Calculated properties

Within r²SCAN, ZrNb₅CN₅ [P3m1, No. 156] is found to have a cell length a of 3.021 Å, a unit-cell parameter c of 16.66 Å, a crystallographic density D_x of 8.043 g/cc, a mean NN distance of 2.204 Å, a minimum first-shell distance around Nb of 2.163 Å and a longest center-to-vertex distance in the Nb coordination polyhedron of 2.282 Å.
Within PBEsol, Zr2SiGeO8 [Cm] (remark: doubtful) is found to have a conduction-band effective mass of 0.82 mₑ.
MgIn₃ [Pm3̄m, No. 221] was studied in MACE-MPA-0 (machine-learned potential), where its cell volume per atom equals 25.1 Å3/atom.
Within MS2, zinc-blende gallium(III) antimonide is found to have a Hill-averaged Poisson ratio of 0.249, a Vickers hardness (empirical model) of 4.990 GPa, a longitudinal sound velocity v_l (polycrystalline) of 4.214 km s⁻¹, an aggregate shear-wave velocity V_S of 2.435 km s⁻¹ and a Debye temperature Θ_D from the average sound velocity of 263.4 K. When GaSb (F-43m) is measured, the Poisson's ratio is 0.248 (isotropic average of measured elastic constants), the microindentation hardness is 4.48 GPa, the longitudinal speed of sound is 4.26 km/s (298 K), the transverse speed of sound is 2.52 km/s and the Debye temperature is 266 K (referred to 0 K).
MgPbZnS₃ [Imm2, No. 44] was studied in PBE0@PBE, where its calculated bandgap equals 1.96 eV.
Within MACE-MPA-0 (machine-learned potential), LaVO₃ (lanthanum vanadium trioxide) [R3̄c, No. 167] (strained +1.5% in shear between [112̄0] and [11̄00]) (remark: doubtful: the cells may differ in a second way, such as a distortion that only some of them made, so their differences needn't come from the stated change) is found to have an E(ε) − E(0) of -2.208 meV atom⁻¹ and a τ_shear of 0.483 GPa.
Within RPBE, MnNiSSe [Pmc2₁, No. 26] (remark: doubtful: it includes the strain energy of another functional's geometry) is found to have an E_f of -0.26 eV per atom.
Within PBEsol, NaBiS2 [I41/amd] is found to have a conduction-band effective mass of 0.14 mₑ.